1. tetragonal HfTaCoSi$_{2}$ in I$\bar{4}$m2, tetragonal: DFT (LDA) magnetic moment 0.00 μ_B/atom
2. CuAu-type CuInS$_{2}$, +1.6% biaxial strain in (001), no Poisson relaxation: DFT-HSE06 theoretical band gap E$_{g}$ 1.14 eV [experiment: unstrained CuInS2 (chalcopyrite, I-42d): band gap 1.5 eV (298 K)]
3. TeSe2 in P41212: optPBE-vdW absorption edge at α = 10 μm⁻¹ 1.193 eV, reflectivity at 589 nm 55.77 %, real part of the complex refractive index at 589 nm 4.688, k (589 nm) 3.169, real part of the complex refractive index at 193 nm 1.368, k (193 nm) 1.137
4. Nb6Si2BC in C2/m: TM average DOS within approximately ±0.2 eV of the Fermi level 0.405 states/eV per atom
5. Ba2LaRuO6 in P-1: HLE17 maximum site-projected spin moment 2.139 Bohr magnetons [experiment: ordered moment 1.96 μB (powder, for Ru, neutron diffraction)]
6. trigonal Hg$_{5}$ZnS$_{2}$Te$_{4}$ in P3m1, trigonal, under uniaxial strain of +2% in the [1$\bar{1}$00] direction: DFT-PBEsol volume 30.5 Å³ per atom
7. orthorhombic Mn$_{3}$FeZn$_{2}$Al$_{2}$ in Fmmm, orthorhombic: WC theoretical band gap E$_{g}$ 0.00 eV
8. monoclinic MoBr$_{4}$ in C2/m, monoclinic, under uniaxial strain of -0.8% in the [001] direction: DFT-HSE06 magnetic moment 0.20 μ_B/atom
9. NpTe in Fm-3m: DFT-HSE06 magnetic moment 2.29 μ_B/atom
10. Zr2HfPdSi4 in Pm, +3.6% uniaxial strain along [100], other dimensions held: revTPSS average DOS within approximately ±0.2 eV of the Fermi level 0.532 states/eV per atom
11. tetragonal CdHfN$_{2}$ in I4$_{1}$/amd, tetragonal: DFT-r2SCAN theoretical band gap E$_{g}$ 1.02 eV
12. hexagonal BaGeTeO$_{6}$ in P$\bar{6}$c2, hexagonal: SevenNet-l3i5 (machine-learned potential) G$_{VRH}$ 41.71 GPa, Hill Young's modulus E$_{H}$ 108.4 GPa, second-order elastic constant C$_{11}$ 195.8 GPa, second-order elastic constant C$_{12}$ 93.68 GPa, second-order elastic constant C$_{13}$ 42.22 GPa, second-order elastic constant C$_{33}$ 113.4 GPa
13. cubic NaBaHgSb in F$\bar{4}$3m, cubic: PET-OMat-S+D3(BJ) (machine-learned potential) compression modulus 29 GPa
14. rhombohedral Sb$_{2}$Sc$_{2}$Se$_{3}$Te$_{3}$ in R3m, rhombohedral, biaxial ε$_{∥}$ = -1%, (0001) plane: rev-vdW-DF2 volume 27.5 Å³ per atom
15. rhombohedral NiAg$_{2}$Mn$_{2}$O$_{6}$ in R3, rhombohedral: TM (remark: doubtful: it includes the strain energy of another functional's geometry) formation energy per atom -1.19 eV per atom
16. HfW2 in P63/mmc: SevenNet-0 (machine-learned potential) second-order elastic constant C$_{44}$ 46.34 GPa, Hill-averaged Poisson ratio 0.393, polycrystalline longitudinal elastic wave velocity v$_{l}$ 4.236 km/s, shear sound speed (polycrystalline) 1.777 km/s, Θ$_{D}$ (elastic) 226.2 K
17. O in P41212: BEEF-vdW theoretical band gap E$_{g}$ 1.31 eV
18. orthorhombic Sr$_{3}$C in Cmme, orthorhombic: DFT-HSE06 formation energy per atom 0.65 eV per atom
19. monoclinic Al$_{4}$Te$_{3}$O$_{3}$ in Cm, monoclinic: DFT-PBEsol theoretical band gap E$_{g}$ 1.44 eV
20. Ba2SrFeO6 in I4/m: DFT-HSE06 magnetic moment 0.40 μ_B/atom
21. orthorhombic YCrO$_{3}$ in Pnma, orthorhombic, under uniaxial strain of +1.6% in the [100] direction: r2SCAN+rVV10 (remark: not the ground state; doubtful: the result may have an error that comes from the set-up or the analysis) electron band mass 1.61 m0
22. tetragonal Mg$_{2}$SnSiN$_{4}$ in I$\bar{4}$2m, tetragonal, pressurized to 3 GPa: DD-r2SCANH theoretical direct band gap 3.957 eV
23. tetragonal Pd$_{6}$NiAg in P4/mmm, tetragonal, under uniaxial strain of -0.5% in the [001] direction: EAM (force field) volume 14.6 Å³ per atom
24. CaMnSb2 in P4/nmm, +3% biaxial strain in the (001) plane: DFT (LDA) maximum site-projected spin moment 3.533 Bohr magnetons
25. trigonal Li$_{14}$Mn$_{2}$O$_{9}$ in P$\bar{3}$, trigonal, +3% biaxial strain in (0001), no Poisson relaxation: DFT-PBEsol maximum site-projected spin moment 3.833 Bohr magnetons, elastic strain energy 8.954 meV atom⁻¹, ⟨σ$_{∥}$⟩ (tension positive) 4.834 GPa
26. triclinic Pb$_{3}$HgTe$_{4}$ in P$\bar{1}$, triclinic, P$\bar{1}$ configuration: DFT-r2SCAN (remark: doubtful: the gap is so narrow that the bands may be inverted) electron band mass 0.13 m0
27. monoclinic MgZn$_{2}$Cl$_{6}$ in C2/m, monoclinic: DFT-HSE06 (remark: doubtful) harmonic mean of the directional hole effective masses 1.415 m0
28. monoclinic Ca$_{2}$In$_{3}$Cu$_{2}$ in C2/m, monoclinic: PET-OMat-S (machine-learned potential) compression modulus 48 GPa
29. Ca4Au2Se in P21/m: DFT-r2SCAN formation energy per atom -0.89 eV per atom
30. trigonal Ni$_{2}$AuSn$_{2}$ in P3m1, trigonal: DFT (LDA) theoretical band gap E$_{g}$ 0.00 eV
31. rhombohedral LiSc$_{2}$BiO$_{6}$ in R3, rhombohedral: DFT-r2SCAN theoretical band gap E$_{g}$ 2.71 eV
32. cubic GeTe, pressurized to 4 GPa: DFT-PBEsol volume 24.2 Å³ per atom [experiment: GeTe (Fm-3m) at ambient pressure: volume 26.81 Å³/atom (diffraction)]